First-principles data

L21 Zr$_{2}$TiAl, (110) slab, 9.5 Å thick by DFT-LDA (remark: doubtful: it includes the strain energy of another functional's geometry) => surface energy 1.79 J/m²
MoSi2-type Au$_{2}$Al (space group I4/mmm) by r2SCAN meta-GGA => N(E) within ~0.4 eV of E$_{F}$ 0.223 states/eV per atom
Ba$_{8}$RhAu$_{2}$Cu (space group P2/m), neutral copper self-interstitial ($\mathrm{Cu_{i}}$), 24 atoms/cell by rMS-RPBEl => N(E) within ~0.4 eV of E$_{F}$ 0.747 states/eV per atom
Hf3Se (space group Cmcm) by AM05 => N(E) within ~0.2 eV of E$_{F}$ 0.625 states/eV per atom
Zn$_{2}$Cl$_{3}$Br (space group Pmm2), antimony-on-zinc substitution (SbZn) (next to 2 Br and 2 Cl), 1 out of 8 by vdW-DF-cx => net spin magnetization integrated over the cell 1 μB, maximum local spin moment 0.727 μB
SrMg$_{2}$AuGa (space group I4mm), neutral vacancy on the gallium sublattice (VGa), 25-site supercell, all Δμ = 0 relative to the elemental phases by r2SCAN meta-GGA => formation energy E$_{f}$ 0.97 eV
Ta2RuPt (space group C2/m), (001) surface, 9.7 Å film by AM05 => WF 3.92 eV
IrPt3 (space group Pm-3m), Rh substituting for Ir, 1 in 8 by DFT (PBEsol) => N(E) within ~0.4 eV of E$_{F}$ 1.418 states/eV per atom
Ru4IrNiAl4(110) slab (space group P4mm), slab thickness = 6.2 Å by DFT-LDA => N(E) within ~0.2 eV of E$_{F}$ 1.139 states/eV per atom
Ti$_{4}$CoPd (space group P4/mmm), (101) slab, 11.4 Å thick by r²SCAN+rVV10 => net magnetic moment μ 0.18 Bohr magnetons per atom
Ga2AsSb (space group P1), Ge substituting for Sb (site 3 of 4), 1 in 8 by HSE06 hybrid DFT => computed widest DOS gap near the Fermi level E$_{F}$ 0.638 eV, computed gap between the highest occupied and lowest unoccupied levels 0.000 eV; vs expt.: undoped GaAs0.5Sb0.5 (alloy, F-43m): band gap 0.81 eV
SrInBi$_{2}$ (space group P4/mmm), neutral indium self-interstitial ($\mathrm{In_{i}}$), 32-site supercell, all Δμ = 0 relative to the elemental phases by HSE06 hybrid DFT (remark: doubtful: it includes the strain energy of another functional's geometry) => formation energy E$_{f}$ 0.41 eV
Cd$_{3}$Zn$_{3}$S$_{4}$Se$_{2}$ (space group C2), (100) slab, 18.1 Å thick by HSE12 => electron affinity 3.82 eV
Cs$_{2}$AgNbS$_{4}$ (space group Fddd), (010) slab, 7.0 Å thick by DFT (PBEsol) => surface energy 0.18 J/m²
chalcopyrite-type zinc silicon diphosphide, rhodium-on-silicon substitution (RhSi), 12.5% Rh-doped by r2SCAN meta-GGA => computed widest DOS gap near the Fermi level E$_{F}$ 0.351 eV, computed gap between the highest occupied and lowest unoccupied levels 0.000 eV; vs expt.: undoped ZnSiP2 (chalcopyrite, I-42d): band gap 2.1 eV
Ga$_{4}$SnSb$_{2}$Te (space group I$\bar{4}$2m), iodine-on-tellurium substitution (ITe), 1 out of 4 by HSE06 hybrid DFT (remark: doubtful) => substitutional energy 1.29 eV
Zr$_{4}$N$_{5}$ (space group C2/m), (001) slab, 13.6 Å thick by DFT (PBEsol) => surface energy 1.39 J/m²
Sc$_{8}$Cd$_{3}$Ag (space group C2/m) by DFT-LDA (remark: doubtful: it includes the strain energy of another functional's geometry) => formation energy -0.16 eV atom⁻¹
TaP (space group I41md), Cl substituting for P, 1 in 18 by MS1 (remark: doubtful: it includes the strain energy of another functional's geometry) => substitutional energy 2.57 eV
VNi (space group P4/nmm), (100) slab, 8.8 Å thick by HSE06 hybrid DFT => computed E$_{g}$ 0.00 eV
InB$_{2}$NSb$_{2}$ (space group Cm) by r2SCAN meta-GGA => cell parameter a 6.358 Å, b lattice parameter 3.664 Å, length of lattice vector c 9.085 Å, volumetric mass density 6.182 g cm⁻³, nearest-neighbor distance averaged over all atoms 2.014 Å, mean In–neighbor distance (3 nearest neighbors) 2.240 Å
Y$_{3}$NiAl$_{3}$Ge$_{2}$ (space group P$\bar{6}$2m) by DFT (PBEsol) => V/N 18.8 Å^3/atom; vs expt.: volume 19.31 Å³/atom (diffraction)
AsSeCl (space group P3m1), free-standing 2D crystal, N = 2 layers by rev-vdW-DF2 (remark: doubtful) => E$_{vac}$ − E$_{VBM}$ 4.85 eV
Fe$_{5}$Sn (space group C2/m), (100) slab, 14.3 Å thick by PET-OMat-S (machine-learned potential) => surface energy 2.05 J/m²
Ba$_{3}$Cu$_{3}$Si$_{2}$ (space group R$\bar{3}$m), neutral vacancy on the barium sublattice (VBa) (18-fold site), 32-site supercell, all Δμ = 0 relative to the elemental phases by PET-MAD-S 1.6 (machine-learned potential) => formation energy E$_{f}$ 1.12 eV
KLiCu$_{2}$Cl$_{4}$ (space group I222), neutral lithium on the copper site (LiCu), 32 atoms/cell by HSE06 hybrid DFT => computed widest DOS gap near the Fermi level E$_{F}$ 3.797 eV, computed gap between the highest occupied and lowest unoccupied levels 3.797 eV
Bi$_{2}$In$_{2}$Te$_{3}$S$_{3}$ (space group Pm) by rev-vdW-DF2 => computed E$_{g}$ 0.36 eV
Ba$_{3}$HfSn$_{2}$O$_{9}$ (space group P$\bar{3}$m1), indium-on-tin substitution (InSn), 1 out of 6 by vdW-DF-cx => maximum local spin moment 0.057 μB
NbFe$_{4}$Pd (space group F$\bar{4}$3m) by HSE06 hybrid DFT => N(E) within ~0.4 eV of E$_{F}$ 0.548 states/eV per atom, near-E$_{F}$ spin polarization -33.44 %, maximum local spin moment 2.930 μB
Zr6AlTe2 (space group P31m), neutral Te interstitial, 27-atom cell, from the pure elements by r²SCAN+SOC (remark: doubtful: it includes the strain energy of another functional's geometry) => formation energy E$_{f}$ 3.25 eV
spinel Mg$_{2}$VO$_{4}$, platinum-on-magnesium substitution ($\mathrm{Pt_{Mg}}$), 1 out of 8 by HSE06 hybrid DFT => N(E) within ~0.4 eV of E$_{F}$ 0.003 states/eV per atom, net spin magnetization integrated over the cell 4 μB, maximum local spin moment 0.803 μB
InGaCrAlO$_{6}$ (space group R3) by DD-RSH-CAM => net magnetic moment μ 0.30 Bohr magnetons per atom